Computed values

| Compound | Symmetry | measured | Method | Result |
|---|---|---|---|---|
| Mn2NiO3 | #164 | - | PBE | ρ 5.849 g/cm³; average nearest-neighbor distance 2.165 Å; lattice constant a 3.121 Å; unit-cell parameter c 7.288 Å; average nearest-neighbor distance at the 6-coordinate Ni site 2.153 Å |
| ordered Sn0.7Si0.3 | #160 | - | PBEsol | ρ 5.072 g/cm³; average nearest-neighbor distance 2.625 Å; lattice constant a 4.387 Å; unit-cell parameter c 53.94 Å; average nearest-neighbor distance at the 4-coordinate Sn site 2.732 Å |
| LaSc2Ga3N6 | #156 | - | PBEsol | ρ 6.421 g/cm³; average nearest-neighbor distance 2.209 Å; lattice constant a 3.180 Å; unit-cell parameter c 15.42 Å; average nearest-neighbor distance at the 6-coordinate La site 2.475 Å |
| LaTi2ScO6 | #8 | - | PBEsol | ρ 5.220 g/cm³; average nearest-neighbor distance 2.011 Å; lattice constant a 5.615 Å; b-axis lattice constant 5.454 Å; unit-cell parameter c 7.809 Å; β (conventional cell) 92.14 degrees |
| ordered Hf0.5Zr0.5Si0.5Ge0.5 | #25 | - | PBE | ρ 8.259 g/cm³; average nearest-neighbor distance 2.735 Å; lattice constant a 3.945 Å; b-axis lattice constant 7.583 Å; unit-cell parameter c 4.980 Å; average nearest-neighbor distance at the 12-coordinate Zr site 3.023 Å |
| SbPbO2 | #194 | - | PBE | ρ 7.679 g/cm³; average nearest-neighbor distance 2.203 Å; lattice constant a 3.572 Å; unit-cell parameter c 14.12 Å; average nearest-neighbor distance at the 2-coordinate Sb site 2.101 Å |
| Pb2ZrSnO6 | #123 | - | PBEsol | ρ 8.614 g/cm³; average nearest-neighbor distance 2.211 Å; lattice constant a 4.124 Å; unit-cell parameter c 8.163 Å; average nearest-neighbor distance at the 6-coordinate Zr site 2.064 Å |
| ZnSnAs2 | #115 | ZnSnAs2 (chalcopyrite, I-42d): density 5.533 g/cm³ (298 K, X-ray) | PBEsol | ρ 5.534 g/cm³; average nearest-neighbor distance 2.492 Å; lattice constant a 4.157 Å; unit-cell parameter c 5.799 Å; shortest Sn–X distance (X any atom) 2.629 Å |
| Mg2SiO4 | #227 | density 3.559 g/cm³ (γ, ringwoodite, spinel, 298 K), a = 8.065 Å (γ, spinel type (ringwoodite), single crystal) | PBEsol | ρ 3.547 g/cm³; average nearest-neighbor distance 1.785 Å; lattice constant a 8.077 Å; average nearest-neighbor distance at the 6-coordinate Mg site 2.064 Å |
| Sn2BiTaO6 | #87 | - | LDA | ρ 8.497 g/cm³; average nearest-neighbor distance 2.113 Å; lattice constant a 5.777 Å; unit-cell parameter c 8.470 Å; average nearest-neighbor distance at the 8-coordinate Sn site 2.710 Å |
| Na2PtH4 | #139 | a = 5.27, c = 6.8 Å (diffraction) | PBEsol | ρ 4.572 g/cm³; average nearest-neighbor distance 1.885 Å; lattice constant a 5.182 Å; unit-cell parameter c 6.631 Å; average nearest-neighbor distance at the 8-coordinate Na site 2.478 Å |
| TiPbS2Se2 | #156 | - | rev-vdW-DF2 | ρ 5.684 g/cm³; average nearest-neighbor distance 2.615 Å; lattice constant a 3.684 Å; unit-cell parameter c 11.86 Å; average nearest-neighbor distance at the 6-coordinate Pb site 2.734 Å |